With PBEsol ΔSCF on r2SCAN+rVV10 geometries, we obtain for a C atom (bonded to 3 H and N; one of 4 alike) of intact adsorbed SiMe2(NMe2)2 on pristine molybdenum (110) substrate (coverage 0.89 per nm²) (remark: its lab check passed, but had no case like this; at best metastable, as a reacted form is lower) a binding energy of the C 1s photoemission line (zero at the Fermi level, calibrated using one measured line) of 285.92 eV.
Calculations on an O atom (bonded to 2 In, 1 Ga and 1 Zn; to 1 In, 1 Ga and 1 Zn without the defect; 3.64 Å from the defect) at an O vacancy holding one H (charge -1; as H on metal; the missing O was bonded to 1 In, 1 Ga and 2 Zn; nearest metals Ga at 1.7 Å, Zn at 2.0 Å, Zn at 2.4 Å, In at 3.1 Å and Ga at 3.2 Å) in amorphous form of InGaZnO4 with LAK on r2SCAN geometries (remark: such values missed their lab check; a learned potential made the glass; it may ionize in a larger cell; metals trap two of the electrons, and in HSE06 such forms are almost never as stable as charge +1) yield a C_Q (e²qQ/h) of ¹⁷O of 2.70 MHz.
With a collision-limit estimate on ωB97M(2)//PBE0-D3(BJ), we obtain for the gas-phase reaction BF3(OH2) → BF3 + H2O (remark: not checked against measurements; at the collision or kT/h limit) an upper bound on log10(k∞/s⁻¹) at 200 °C of 13.0.
With rev-vdW-DF2//r2SCAN+rVV10, we obtain for atomic F adsorbed on fluorinated α-Al2O3(0001), with 15.3 bridging F per nm² (coverage 0.73 per nm²) (remark: not checked against measurements; the gap nearly closes, so it's sensitive to the cell and method; a bond of the surface opens) a ΔE_ads (negative means binding) of -1.51 eV and an adsorption energy per half F2 molecule consumed, free F2 as reference of -0.33 eV.
With RPBE on rescaled rev-vdW-DF2 geometries, we obtain for one chlorine atom incorporated on the aluminum sublattice of RuAl at 4.2 Å below the Al/Ru-terminated (110) face (remark: the same calculation in rev-vdW-DF2 missed its lab check on pure metals) a Cl_Al defect formation energy with chemical potentials fixed by gas-phase HCl minus ½ H2 for Cl and the elemental solid for Al of 5.42 eV.
Calculations on the V_C–N complex in TaC in Fm-3m (N next to 6 Ta) with r2SCAN (remark: not checked against measurements) yield an Eb of interstitial N to the vacancy (no ZPE, Eb > 0 for attraction) of 5.23 eV and an interstitial N–vacancy binding energy including zero-point energy (positive = attractive) of 5.29 eV.
With r2SCAN+rVV10, we obtain for the reaction O-H* + Ru(tmm)(CO)3 → O-Ru(CO)3(tmm·H)* (Ru(tmm)(CO)3 = tricarbonyl(trimethylenemethane)ruthenium) at a full inhibitor layer of butanethiol (bound by BuSH + OH* → C4H9S* + H2O; 3.8 per nm²), less one molecule per cell, on disordered RuO2 on Ru(0001) with an OH density of 3.8 nm⁻² (ruthenium native-oxide model) (1.57 nm² cell) (remark: not checked against measurements; its electronic state is in doubt; one patch of a glass that a learned potential made; the reference layer relaxed to a lower form) a reaction energy before product desorption, relative to the separated reactants of 0.85 eV.
With HSE06 on r2SCAN geometries, we obtain for an In atom (neighbours O at 2.10, 2.18, 2.32 and 2.35 Å; H at 2.04 Å; nearest metal Ga at 2.95 Å; 1.84 Å from the defect) at an O vacancy holding one H (charge 0; as H on metal; the missing O was bonded to 1 In, 1 Ga and 1 Zn; nearest metals Ga at 1.7 Å, In at 1.8 Å, Zn at 2.1 Å, Ga at 3.5 Å and Zn at 3.6 Å) in amorphous oxide with a metal composition of In:Ga:Zn = 1:4:1 (remark: not checked against measurements; a learned potential made the glass; it may ionize in a larger cell; this method's Ga and In couplings were 30 to 70% too small in two measured radicals; the isotropic part lacks core polarization; this form is never the stable one in HSE06) a Fermi contact term for ¹¹⁵In of 1879 MHz, a ¹¹⁵In hyperfine coupling tensor principal component (smallest in magnitude) of 1817 MHz, a ¹¹⁵In A-tensor principal value (middle by absolute value) of 1828 MHz and a principal value of A(¹¹⁵In) with the largest magnitude of 1994 MHz.
Experiment gives Re (P63/mmc) a = 2.761 Å (hcp, 300 K). With PBEsol, we obtain for hexagonal close-packed Re (remark: the lattice has imaginary phonons at 295 K in one or more functionals) a unit-cell edge length a of 2.751 Å and a lattice constant c of 4.442 Å.
With LAK on r2SCAN geometries, we obtain for an H atom (neighbours Zn at 1.75 Å (which has 4 O), Zn at 1.82 Å (3 O); nearest O at 2.33 and 2.44 Å) with the most spin in its sphere at interstitial H (charge 0; as H on metal; nearest metals Zn at 1.7 Å, Zn at 1.8 Å, In at 2.9 Å, In at 3.3 Å and In at 3.5 Å) in amorphous In-Ga-Zn oxide (In:Ga:Zn = 2:1:2) (remark: a learned potential made the glass; the structure isn't a minimum in HSE06; this form is never the stable one in HSE06) a local s spin magnetization inside the PAW sphere of 0.193 electrons.
With ωB97M-V without VV10//ωB97X-D3(BJ), we obtain for gaseous BI (name: boron monoiodide) (remark: not checked against measurements) an electronic contribution to the mean static polarizability of 8.13 Å^3.
With ωB97X-D3(BJ), we obtain for gaseous SeHMe (name: hydrido(methyl)selenium) a charge on the Se atom from Hirshfeld population analysis (HPA) of -0.05 e, a Hirshfeld charge on the terminal H atom bonded to the central Se of 0.04 e and a q_Hirshfeld(CH₃) of 0.01 e.
Calculations on a surface Ir atom (bonded to H and 9 Ir, and to P of the adsorbate; 0.2 Å above the adsorbate-free surface's top heavy atom) beside reacted PH3 (split into PH2 (on Ir) and H (on Ir)) on pristine iridium (111) substrate (coverage 0.98 per nm²) with r2SCAN+rVV10 (remark: other products may be lower) yield a d(Ir–H) of 1.83 Å, a shortest Ir–Ir bond of 2.73 Å, a maximum Ir–Ir bond length of 2.80 Å and a bond length between surface Ir and adsorbate P of 2.27 Å.
Calculations on 4-atom zinc cluster on the (111) surface of silicon, each top Si atom capped by one H (lowest flat-lying form) with r2SCAN+rVV10 yield a shortest Zn-Zn distance in the cluster of 2.61 Å, a shortest distance to a surface H atom of 2.31 Å, a Bader net charge on the supported cluster (positive = electron-deficient) of 0.16 e, a Σm_Hirshfeld over the cluster atoms (spin only) of 0.0 Bohr magnetons and an adhesion energy from a single-point free-cluster reference at the supported geometry (positive if bound) of 0.73 eV.
With r2SCAN+rVV10, we obtain for Rh adatom on freestanding 1H-MoS2 (monolayer, ε = 4% biaxial tension) with one S vacancy on each side, nearest to each other (where it lands) a net Bader charge of Rh of -0.38 e, a local magnetic moment on the Rh atom from Hirshfeld partitioning of 0.58 Bohr magnetons, a M_tot of 1 Bohr magnetons and a nearest-neighbor Rh–Mo distance of 2.51 Å.
With r2SCAN+rVV10, we obtain for the band of the O-H stretch of weakly hydrogen-bonded OH bonded to Si (2 modes per cell) at the reacting site before the step O-H* + HfCl4 → O-HfCl3* + HCl on α-cristobalite SiO2(101) with 4.9 single silanols per nm² (1.6 nm² cell) (remark: such values missed their lab check in r2SCAN+rVV10; rough for a hydrogen-bonded group) a fundamental frequency in the Morse oscillator model of 3499 cm⁻¹.
With LAK on r2SCAN geometries, we obtain for an In atom (bonded to 6 O at 2.06 to 2.31 Å) in amorphous form of In2O3 (defect-free, quenched sample 3) (remark: such values missed their lab check, which had only other elements; a learned potential made the glass) a ¹¹⁵In quadrupole coupling C_Q (eQV_zz/h) of 274 MHz.
Calculations on gaseous Co(OSi(OH)3)Cp with ωB97X-D3(BJ) yield a dipole moment of 2.22 D.
Calculations on the reaction SiH3* → SiH2* + H* (decomposition of an adsorbed fragment; the group's H moves to a surface Si atom that is three or more bonds from its site, and its Si atom bonds to a surface Si atom that is bonded to its site) at the two atoms of one dimer (Si-SiH3 and Si-H) on otherwise clean Si(001)-2×1 with one C atom occupying the closest equivalent top site that is not bonded to the site (2.36 nm² cell) with r2SCAN+rVV10 (remark: not checked against measurements; a bare dimer is flat rather than buckled in some state; other bonds change too; the product isn't quite the equation's) yield an energy change of the reaction of 0.76 eV.
Calculations on Al on the Zn site paired with a Zn-site vacancy in zincite (ZnO) (charge 0, spin 1/2, about C1 symmetry, nucleus: Zn with 4 O at 1.94 to 2.00 Å, 2.0 Å from the atom with the most spin) with HSE06 (remark: the isotropic part lacks core polarization) yield an isotropic part of the zinc-67 hyperfine coupling of -18.6 MHz and an axial component (A∥ − A_iso)/2 of the ⁶⁷Zn hyperfine tensor of -1.73 MHz.
With ωB97M-V without VV10//ωB97X-D3(BJ), we obtain for gaseous MoO2Br2 (name: dibromodioxomolybdenum) (remark: not checked against measurements) an electronic contribution to the mean static polarizability of 12.9 Å^3.
Calculations on the reaction RuCp2* → Ru(Cp)* + (Cp)* on Ru(0001) precovered with 1.3 (Cp) per nm² (1.59 nm² cell) with rev-vdW-DF2 (remark: this method missed its lab check on clean surfaces' barriers; DFT didn't follow the whole path; it binds differently on the clean surface; the clean surface's value is doubtful) yield a TS energy shift, covered minus clean surface, gas-referenced of 0.54 eV.
With r2SCAN-D4//ωB97X-D3(BJ), we obtain for the reaction MoFCl4(g) + e⁻ → MoFCl3(g) + Cl⁻(g) (remark: not checked against measurements) a reaction threshold energy from thermochemistry at 0 K of -1.20 eV.
With r2SCAN+rVV10, we obtain for polar orthorhombic Hf0.5Zr0.5O2 (space group 29) with a cation-site Sn fraction of 18.8% (stress-free, one quasi-random Hf13Zr13Sn6O64 cell, uniform polarization reversal with the polar and spacer layers swapping roles) (remark: not checked against measurements) a polarization reversal barrier of 30.0 meV per formula unit, a reaction energy of polarization switching, E_final − E_initial, without dopant rearrangement of -3.6 meV per formula unit and a Ps along c (ΔP/2) of 44.7 μC/cm2.